Simulation summary

Q: What does PBEsol give for perovskite KNiF3 in Pm-3m (+0.8% biaxial strain in the (001) plane) (remark: doubtful)?
A: The cell volume per atom is 12 Å³/atom.

Task: estimate the SCAN result for wurtzite gallium(III) antimonide in P6_3mc.
Answer: cell volume per atom 29 Å³/atom

Task: estimate the PBE result for rock-salt HgO in Fm-3m.
Answer: cell volume per atom 15 Å³/atom
As measured, HgO (Imm2) has a volume of 16.13 Å³/atom (diffraction).

Task: estimate the PBE result for CaAg4Cd2Sn in R-3m.
Answer: cell volume per atom 22 Å³/atom

Q: What does PBE give for ordered Hf0.25Zr0.75O2 in Amm2 (-3% biaxial strain in the (001) plane)?
A: The cell volume per atom is 11 Å³/atom.

Q: What does r²SCAN+rVV10 give for Sn3TeSe5 in P3m1?
A: The cell volume per atom is 27 Å³/atom.

Task: estimate the PBEsol result for Ni4SiGe3 in Pm (+2% uniaxial strain along [010]).
Answer: cell volume per atom 13 Å³/atom

Task: estimate the PBEsol result for VTa2NbO8 in Cmm2.
Answer: cell volume per atom 11 Å³/atom

Q: What does PBEsol give for 312 MAX phase Ti3C2Ge (-1.5% biaxial strain in the (0001) plane)?
A: The cell volume per atom is 12 Å³/atom.

Q: What does SevenNet-0 (machine-learned potential) give for WGeSi in I4mm?
A: The cell volume per atom is 15 Å³/atom.

Task: estimate the SevenNet-l3i5 (machine-learned potential) result for ordered Na0.5Li0.5TaO3 in R32.
Answer: cell volume per atom 12 Å³/atom

Q: What does PET-OMAD-S (machine-learned potential) give for ordered Ga0.8Al0.2P0.4As0.6 in R3m?
A: The cell volume per atom is 22 Å³/atom.

Task: estimate the PBE result for ordered LiTa0.5Nb0.5O3 in P4mm.
Answer: cell volume per atom 13 Å³/atom

Task: estimate the r²SCAN result for rock-salt nickelous oxide (remark: not the ground state; doubtful).
Answer: cell volume per atom 9 Å³/atom
When NiO (Fm-3m) is measured, the volume is 9.08 Å³/atom (diffraction).

Q: What does rev-vdW-DF2 give for InBN2 in Pmmn?
A: The cell volume per atom is 11 Å³/atom.

Q: What does PBEsol give for AgCd2AlTe4 in Pmm2?
A: The cell volume per atom is 32 Å³/atom.

Task: estimate the PBEsol result for ordered Mg0.25Cd0.25Zn0.5O in P3m1 (P3m1 order with 10% unlike pairs).
Answer: cell volume per atom 13 Å³/atom

Q: What does LDA give for ordered W0.5Mo0.5O3 in P4mm (at 1.5 GPa)?
A: The cell volume per atom is 13 Å³/atom.

Q: What does PBEsol give for L12 titanium trialuminide in Pm-3m?
A: The cell volume per atom is 15 Å³/atom.

Q: What does MACE-MPA-0 (machine-learned potential) give for RbInS2 in I-42d (at 1.5 GPa)?
A: The cell volume per atom is 30 Å³/atom.
Experiment gives RbInS2 (C2/c) at ambient pressure a volume of 29.33 Å³/atom (diffraction).

Task: estimate the PBEsol result for ordered Sn0.75Ge0.25O2 in Cmmm.
Answer: cell volume per atom 11 Å³/atom

Task: estimate the PET-OMAD-S+D3(BJ) (machine-learned potential) result for WMo3S6Te2 in Imm2 (+1.5% biaxial strain in the (010) plane).
Answer: cell volume per atom 19 Å³/atom

Task: estimate the PBEsol result for B1 beryllium monoxide.
Answer: cell volume per atom 6 Å³/atom
Measurements on BeO (P63mc) find a volume of 6.90 Å³/atom (diffraction).

Task: estimate the PBE+D3 result for ordered InSe0.5S0.5 in R3m.
Answer: cell volume per atom 28 Å³/atom

Task: estimate the optB88-vdW result for Cd3Zn3SSe5 in P3m1.
Answer: cell volume per atom 26 Å³/atom

Task: estimate the r²SCAN result for HgGeMgO3 in Pmm2 (at 12 GPa).
Answer: cell volume per atom 12 Å³/atom

Q: What does PET-OMat-S (machine-learned potential) give for Te in Pm-3m (-1% uniaxial strain along [110])?
A: The cell volume per atom is 33 Å³/atom.
As measured, unstrained Te (P3121) has a volume of 33.99 Å³/atom (diffraction).

Task: estimate the PET-OMAD-S+D3(BJ) (machine-learned potential) result for GaBNAs in P-6m2.
Answer: cell volume per atom 15 Å³/atom

Q: What does MACE-MPA-0+D3(BJ) (machine-learned potential) give for Pb2ZrTiO6 in P4mm?
A: The cell volume per atom is 14 Å³/atom.

Q: What does MACE-MPA-0 (machine-learned potential) give for Cs2SbNbO6 in P4/mmm?
A: The cell volume per atom is 15 Å³/atom.

Task: estimate the SevenNet-0 (machine-learned potential) result for ordered GeHf0.5Zr0.5O3 in P4mm.
Answer: cell volume per atom 14 Å³/atom

Q: What does PBE give for rock-salt hafnium(IV) carbide?
A: The cell volume per atom is 12 Å³/atom.